Computed values

Compound & Space group & Case & Method & Result & experiment \\
\hline
LiCoF4 & Cc & - & r2SCAN+U & volume 10.5 A^3/atom & LiCoF4 (P21/c): volume 10.65 Å³/atom (diffraction) \\
ScRh2Cu & Fm-3m & - & r2SCAN & magnetic moment 0.00 μ_B/atom & - \\
Ca$_{3}$Cu$_{4}$Si & Cmcm, no. 63 & - & r2SCAN & calculated density 4.26 g/cm³; E$_{compound}$ − E$_{competing}$ phases 59 meV/atom; atomisation energy per atom 3.53 eV atom⁻¹; electronic density of states at the Fermi level N(E$_{F}$) 0.39 per eV per atom & - \\
LiSi2B & P42/mnm & - & r2SCAN & calculated density 2.31 g/cm³; E$_{compound}$ − E$_{competing}$ phases 120 meV/atom; atomisation energy per atom 4.32 eV atom⁻¹ & - \\
Tl$_{4}$BaSe$_{3}$ & I4/mcm, no. 140 & - & HSE06+D3 & E$_{form}$ -0.85 eV atom⁻¹ & - \\
Sr2Ca5N10 & C2/m & no spin & r2SCAN & volume 16.2 A^3/atom & - \\
HfZrAuZn & P4/nmm, no. 129 & - & r2SCAN & calculated density 11.47 g/cm³; atomisation energy per atom 4.58 eV atom⁻¹; electronic density of states at the Fermi level N(E$_{F}$) 0.519 per eV per atom & - \\
HfF$_{4}$ (hafnium tetrafluoride) & I4/mmm, no. 139 & - & r2SCAN & magnetic moment 0.00 μ_B/atom & - \\